Calculations on CdHg4Se3Te2 [Cm, #8] with MACE-MPA-0 (machine-learned potential) yield a cell volume per atom of 33.4 A^3/atom.

With SevenNet-0 (machine-learned potential), we obtain for OS2Sc2 [P4/nmm, #129] (+1.2% equibiaxial strain in (001)) a cell volume per atom of 17.8 A^3/atom.

Calculations on AgPdTi8Zn2 [I4/mmm, #139] (uniaxially strained by +0.5% along [001]) with PBEsol yield a cell volume per atom of 15.9 A^3/atom.

With r²SCAN+rVV10, we obtain for AsO8SbSc2 [Cmmm, #65] a cell volume per atom of 11.2 A^3/atom.

With PET-OMat-S (machine-learned potential), we obtain for CrRu5Si4 [P4/mmm, #123] (remark: not the ground state) a cell volume per atom of 12.7 A^3/atom.

Calculations on Mo5Ru2 [C2/m, #12] with r²SCAN yield a cell volume per atom of 15.2 A^3/atom.

With PET-OMat-S (machine-learned potential), we obtain for SrAgGa3 [I4mm] a cell volume per atom of 22.3 A^3/atom.

With LDA, we obtain for rhombohedral graphite (C) (uniaxially strained by +1.5% along [11-20]) a cell volume per atom of 8.5 A^3/atom. In experiments on unstrained C (R-3m), the volume is 8.74 Å³/atom (diffraction).

With PET-OMat-S (machine-learned potential), we obtain for Ni2CuAuSe8 [C2/m] a cell volume per atom of 21.0 A^3/atom.

Calculations on CMoSi2TiY2 [Cm, #8] with PET-OMat-S (machine-learned potential) yield a cell volume per atom of 17.8 A^3/atom.

Calculations on AgAu2Sb [Pmmm, #47] with PBEsol yield a cell volume per atom of 20.9 A^3/atom.

With PBEsol, we obtain for C3N4Zr7 [R-3m, #166] (uniaxially strained by -0.5% along [11-20]) a cell volume per atom of 12.2 A^3/atom.

With r²SCAN, we obtain for Ge3N4O2Si [P1, #1] (+4.5% equibiaxial strain in (001)) a cell volume per atom of 14.2 A^3/atom.

Calculations on GaO4Ta [P-421m, #113] with r²SCAN yield a cell volume per atom of 10.8 A^3/atom.

With HISS, we obtain for Au4Cd3Sr [P3m1, #156] a cell volume per atom of 23.1 A^3/atom.

With MACE-MPA-0 (machine-learned potential), we obtain for FeHg2Al3Ga3 [P-62m] a cell volume per atom of 17.4 A^3/atom.

With r²SCAN, we obtain for NaO12Pb4Ta3 [Im-3m, #229] a cell volume per atom of 13.6 A^3/atom.

Calculations on Se [R-3m, #166] with LDA yield a cell volume per atom of 21.4 A^3/atom. In experiments on Se (P21/c), the volume is 29.25 Å³/atom (150 K, diffraction).

With HISS, we obtain for BiIn2Se [P4/mmm, #123] a cell volume per atom of 27.4 A^3/atom.

With LDA, we obtain for CdAsI [P21/m] (-3% biaxial strain in the (001) plane) a cell volume per atom of 30.2 A^3/atom.

Calculations on CdHgS4Zn2 [Aem2, #39] with HSE06 yield a cell volume per atom of 22.7 A^3/atom.

Calculations on C12H11Cl3CoN6 [P-1, #2] (under an applied pressure of 1 GPa) with CHGNet 0.3.0+D3(BJ) (machine-learned potential) yield a cell volume per atom of 10.1 A^3/atom. In experiments on C12H11Cl3CoN6 (P-1) at ambient pressure, the volume is 11.87 Å³/atom (100 K, diffraction).

With PBEsol, we obtain for In7Pb5 [Pmm2, #25] a cell volume per atom of 27.7 A^3/atom.

With rev-vdW-DF2, we obtain for AsBGa4N4 [R3m, #160] (under an applied pressure of 4 GPa) a cell volume per atom of 12.1 A^3/atom.

With PET-OMat-S+D3(BJ) (machine-learned potential), we obtain for CH3F [P21/c, #14] (under an applied pressure of 2 GPa) (remark: doubtful: the cells may differ in a second way, such as a distortion that only some of them made, so their differences needn't come from the stated change) a cell volume per atom of 7.8 A^3/atom.

With MACE-MPA-0 (machine-learned potential), we obtain for MgNiN [P4/mmm] a cell volume per atom of 11.7 A^3/atom.

With SevenNet-0 (machine-learned potential), we obtain for ZrSnSe2S2 [P-4] (+1.6% biaxial strain in the (110) plane) a cell volume per atom of 33.5 A^3/atom.

Calculations on AgPdZr [I4mm, #107] with rMS-RPBEl yield a cell volume per atom of 18.0 A^3/atom.

With PET-OMat-S (machine-learned potential), we obtain for Ge2TiV5 [P-4m2, #115] (under an applied pressure of 12 GPa) a cell volume per atom of 13.0 A^3/atom.

With MACE-MPA-0 (machine-learned potential), we obtain for Cl8KNaTl2 [I-4, #82] (uniaxially strained by -1% along [100]) a cell volume per atom of 31.2 A^3/atom.

With LDA, we obtain for Ag2Zn3Tl3 [R32] a cell volume per atom of 19.1 A^3/atom.

Calculations on Al2Cu4Ni [I4mm, #107] with EAM (force field) (remark: doubtful: it relaxed to a cell whose proportions differ from the given one's by over 8%) yield a cell volume per atom of 13.4 A^3/atom.